DFT results

When Ni4SnGe3 (P21/m) is calculated with DFT (r2SCAN), the volume is 14.2 Å³/atom.

When La3Mg4In4 (Immm) is calculated with DFT (r2SCAN), the volume is 27.4 Å³/atom.

When MgTeO4 (P2/c) is calculated with HSE06+D3, the volume is 10.7 Å³/atom.

When Y6Bi17NiO36 (P1) is calculated with DFT (r2SCAN), the volume is 17.1 Å³/atom.

When Hf2Cu2Ga3 (Cmmm) is calculated with DFT (r2SCAN), the volume is 15.8 Å³/atom.

When Mo3ReSb4O4F36 (P1) is calculated with r2SCAN+rVV10, the volume is 14.1 Å³/atom.

When Ga2V3O8 (R-3m) is calculated with r2SCAN+rVV10, the volume is 10.5 Å³/atom.

We ran DFT (r2SCAN) on CdGa4Sb4Se (Imm2) and found that its volume is 28.8 Å³/atom.

We ran DFT (r2SCAN) on Ca3Ir4Si4 (I-43m) and found that its volume is 18.6 Å³/atom. In the lab, it shows a volume of 18.55 Å³/atom (diffraction).

When MnRhGe (Pnma) is calculated with DFT (r2SCAN), the volume is 14.9 Å³/atom. As measured, MnRhGe (Ima2) has a volume of 14.71 Å³/atom (diffraction).

When LiBaCa2 (P4mm) is calculated with DFT (r2SCAN), the volume is 43.0 Å³/atom.

When BiRu2O6 (P-31m) is calculated with hybrid DFT (HSE06), the volume is 12.7 Å³/atom.

When Sr3Ge2N2 (P21/m) is calculated with DFT (r2SCAN), the volume is 22.3 Å³/atom. Measurements on it find a volume of 22.34 Å³/atom (diffraction).

When TaPt3 (P63/mmc) is calculated with DFT (r2SCAN), the volume is 15.6 Å³/atom. In experiments on TaPt3 (Pmmn), the volume is 15.39 Å³/atom (diffraction).

When Ba3Nb4O12 (P4/mmm) is calculated with hybrid DFT (HSE06), the volume is 13.8 Å³/atom.

We ran r2SCAN+rVV10 on Nb3Ge2 (P4/mbm) and found that its volume is 16.6 Å³/atom.